| Formula | Space group | System | Method | Remark | Result | measured |
|---|---|---|---|---|---|---|
| tetragonal KTaAs2 | No. 122 | biaxial ε_∥ = +1.6%, (001) plane | r²SCAN+SOC | - | volume 33.8 Å³/atom | - |
| YPtZnAl2 | I4mm | - | DFT-r2SCAN | - | theoretical density 7.266 g/cm³; mean nearest-neighbour distance 2.613 Å; cell length a 4.100 Å; unit-cell parameter c 10.97 Å; average nearest-neighbor distance at the 5-coordinate Pt site 2.489 Å | - |
| monoclinic YPb2SbO6 | No. 12 | - | M06-SX | - | theoretical E_gap 3.63 eV | - |
| tetragonal Pd5Pb7 | No. 107 | - | DFT-PBEsol | - | density of electronic states g(E) within roughly 0.4 eV on either side of the Fermi level 0.461 states/eV per atom; Hill shear modulus 20.02 GPa; Young's modulus (Voigt–Reuss–Hill average) 55.69 GPa; stiffness matrix element C11 121.2 GPa; stiffness matrix element C12 73.59 GPa; stiffness matrix element C13 68.89 GPa | - |
| tetragonal Ni2AuSi | No. 123 | in the Ni2AuGa lattice | DFT-r2SCAN | doubtful | magnetic moment 0.08 μB per atom | - |
| rhombohedral MgCdZn2O4 | No. 160 | - | N12 | - | harmonic mean of the directional hole effective masses 0.755 m₀ | - |
| Ga2Al2PAs3 | Fmm2 | +1.5% biaxial strain in the (001) plane | r²SCAN+D4 | - | total (electronic + ionic) dielectric constant 11.5 | - |
| tetragonal Zr3Pt4As4 | No. 121 | - | PET-OMAD-S (machine-learned potential) | - | Hill shear modulus 34.13 GPa; Young's modulus (Voigt–Reuss–Hill average) 92.95 GPa; stiffness matrix element C11 138.0 GPa; stiffness matrix element C12 95.38 GPa; stiffness matrix element C13 99.63 GPa; stiffness matrix element C33 143.8 GPa | - |
| trigonal Pt4Se7S | No. 156 | - | rev-vdW-DF2 | - | volume 21.1 Å³/atom | - |
| ZrHf3Al2C2 | P3m1 | - | DFT-PBEsol | - | density of electronic states g(E) within roughly 0.2 eV on either side of the Fermi level 0.309 states/eV per atom; Hill shear modulus 107.7 GPa; Young's modulus (Voigt–Reuss–Hill average) 257.3 GPa; stiffness matrix element C11 296.2 GPa; stiffness matrix element C12 67.95 GPa; stiffness matrix element C13 69.62 GPa | - |
| cubic AuSn | No. 225 | - | BEEF-vdW | - | formation energy from the elements -0.11 eV/atom | AuSn (P63/mmc): formation enthalpy = -30.5 kJ/mol (at 273 K, by metal solution calorimetry) |
| tetragonal BaMg2Cu2 | No. 139 | - | DFT-PBEsol | - | stiffness matrix element C33 63.95 GPa; stiffness matrix element C44 19.95 GPa; direction-averaged Drude plasma frequency 4.894 eV; in-plane Drude plasma frequency 4.792 eV; intraband plasma energy for polarisation parallel to the c axis 5.090 eV; bulk resistivity × MFP, directional mean 13.42 10⁻¹⁶ Ω m² | - |
| rhombohedral Ni3B (trinickel boride) | No. 167 | in the Ni3C lattice | SevenNet-l3i5 (machine-learned potential) | without LO-TO splitting | highest phonon wavenumber at q = 0 (without LO–TO splitting) 727 1/cm | - |
| CdIn2TeSSe2 | P1 | - | PET-OMAD-S (machine-learned potential) | - | K_0 28 GPa | - |
| full-Heusler FeCo2Ge | - | - | SevenNet-0 (machine-learned potential) | without LO-TO splitting | highest phonon wavenumber at q = 0 (without LO–TO splitting) 214 1/cm | - |
| 2H-tantalum disulfide | - | biaxial ε_∥ = -1.5%, (0001) plane | rev-vdW-DF2 | - | density of electronic states g(E) within roughly 0.2 eV on either side of the Fermi level 0.748 states/eV per atom; E_strained − E_unstrained 7.521 meV atom⁻¹; mean biaxial stress (tension positive) -4.438 GPa | - |
| AlB2N3 | Cm | -3% uniaxial strain along [100] | rev-vdW-DF2 | - | volume 8.5 Å³/atom | - |
| rhombohedral BiFeO3 | R3c | -1% biaxial strain in the (0001) plane | PBEsol0 | - | theoretical E_gap 4.22 eV | - |
| triclinic ZnInAlSeTe3 | No. 1 | - | HSE12 | - | transverse sound velocity v_t of the polycrystalline aggregate 1.942 km s⁻¹; θ_D from elastic constants 204.8 K | - |
| tetragonal TiRuRh2 | No. 123 | - | MACE-MPA-0 (machine-learned potential) | without LO-TO splitting | highest phonon wavenumber at q = 0 (without LO–TO splitting) 192 1/cm | - |
| Pt | Fm-3m | +1% uniaxial strain along [111] | r²SCAN+rVV10 | - | density of electronic states g(E) within roughly 0.2 eV on either side of the Fermi level 1.742 states/eV per atom; ⟨v_F⟩ 4.317 10⁵ m/s; direction-averaged Drude plasma frequency 8.991 eV; in-plane Drude plasma frequency 9.124 eV; intraband plasma energy for polarisation parallel to the c axis 8.718 eV; bulk resistivity × MFP, directional mean 3.554 10⁻¹⁶ Ω m² | unstrained Pt (Fm-3m): plasma energy = 5.1 eV |
| CsMgBiBr6 | P312 | - | DFT (LDA) | - | formation energy from the elements -1.51 eV/atom | - |
| cubic CdO (cadmium oxide) | No. 225 | biaxial ε_∥ = -0.8%, (001) plane | DFT-r2SCAN | without LO-TO splitting | highest phonon wavenumber at q = 0 (without LO–TO splitting) 285 1/cm | unstrained CdO (rocksalt, Fm-3m): highest zone-centre phonon = 262 cm⁻¹ (infrared measurements) |
| Ag2ScGaSSe3 | P1 | - | optB88-vdW | - | theoretical minimum direct band gap 1.584 eV | - |